First-principles data

formula; symmetry; system; theory; remark; result; expt.
HgI2; R-3m; -; HISS; -; calculated Eg (direct) 2.237 eV; HgI2 (P42/nmc): band gap = 2.13 eV (300 K)
MgPb4SSe4; I4/m; at 1.5 GPa; GLLB-SC; -; electron band mass 0.23 m_e; -
AuSnBi; I4mm; -; rVV10; -; V/N 26.5 Å³/atom; -
Mn3ZnSeTe3; P3m1; -; GGA-PBEsol; -; magnetic moment 1.85 μB per atom; -
KRb5Au2Br4; C2/m; -; GGA-PBEsol; -; elastic Debye temperature θD 121.2 K; -
Sr2NI; R-3m; -; PET-OMat-S (machine-learned potential); -; V/N 27.5 Å³/atom; volume = 26.83 Å³/atom (diffraction)
Ni3CoSn3; Cm; -; optPBE-vdW; -; "DOS near EF (about ±0.2 eV) 0.806 states/eV per atom; DOS spin polarization near EF -31.82 %; largest single-site spin moment (m_max) 1.148 Bohr magnetons"; -
Ti2S3Te; P3m1; at 6 GPa; r2SCAN+D3(BJ); -; relative volume change -10.77 %; -
Mg2LaPt; Cmcm; -; GGA-PBEsol; -; ΔHf -0.68 eV atom⁻¹; -
CaSb2O4; I4/mmm; -; HSE06 hybrid DFT; doubtful: it includes the strain energy of another functional's geometry; ΔHf -1.63 eV atom⁻¹; -
Au2CuSn4; C2/m; -; r2SCAN meta-GGA; -; "min. Sn–1NN distance 2.709 Å; d_max from Sn to its first coordination shell 3.384 Å"; -
Ta7Mo; I4/mmm; -; vdW-DF-C09; -; DOS near EF (about ±0.2 eV) 1.212 states/eV per atom; -
Li2YScTe4; Imma; -; r2SCAN meta-GGA; -; calculated band-gap energy 0.96 eV; -
NbRuIrCu; Pmmm; -; optB88-vdW; -; V/N 14.6 Å³/atom; -
Li2BaSiO4; I-42m; +1% biaxial strain in the (100) plane; B3PW91; -; "calculated Eg (direct) 6.745 eV; median energy of optical excitations 12.98 eV"; -
Zn4STe3; P3m1; -; r2SCAN meta-GGA; -; V/N 26.3 Å³/atom; -
MnTiF6; Fm-3m; -1.5% biaxial strain in the (111) plane; PBEsol+DMFT; -; "maximum long-time d-shell magnetic moment in the paramagnetic phase 4.890 Bohr magnetons; largest unscreened (instantaneous) d-shell local moment 4.901 Bohr magnetons"; -
CsTiI3; P63/mmc; +1% biaxial strain in the (10-10) plane; GGA-PBEsol; -; "DOS near EF (about ±0.2 eV) 0.833 states/eV per atom; DOS spin polarization near EF 83.40 %; largest single-site spin moment (m_max) 1.055 Bohr magnetons; strain energy 0.880 meV/atom; average in-plane stress (σxx + σyy)/2 (tensile > 0) 0.288 GPa"; -
C2H2Cl4; P21/c; at 0.5 GPa; r2SCAN+D3(BJ); without LO-TO splitting; highest-frequency Γ mode without LO–TO splitting 3112 cm^-1; -
Ba2YAuO6; P4/mmm; P4/mmm order with 33% unlike pairs; DFT-LDA; -; DOS near EF (about ±0.4 eV) 0.824 states/eV per atom; -
La2AlSi; Amm2; -4.5% biaxial strain in the (010) plane; PET-OMat-S (machine-learned potential); -; V/N 25.9 Å³/atom; -
CrB-type NbB; -; -; OFR2; -; "DOS near EF (about ±0.2 eV) 0.238 states/eV per atom; Fermi-surface average of vF 5.869 10⁵ m/s"; -
cubic perovskite RbMnCl3; -; -; MS1; -; ΔHf -1.69 eV atom⁻¹; RbMnCl3 (hexagonal, hexagonal BaTiO3 type, P63/mmc): formation enthalpy = -224.7 kcal/mol (298 K, solution calorimetry)
Sr2Ca2AsBiO; I4mm; -1.5% biaxial strain in the (110) plane; r2SCAN meta-GGA; -; V/N 26.2 Å³/atom; -